PBEsol gives intermetallic Ti$_3$Nb$_2$Al$_{11}$ [P4mm, no. 99] a mean density of states in a window of roughly ±0.4 eV centred on E$_F$ of 0.403 states/eV per atom.

In experiments on InAs (F-43m), the volume is 27.79 Å³/atom (diffraction). r²SCAN gives indium arsenide (InAs) [Pa$\bar{3}$, no. 205] a mean atomic volume of 26.1 Å^3/atom.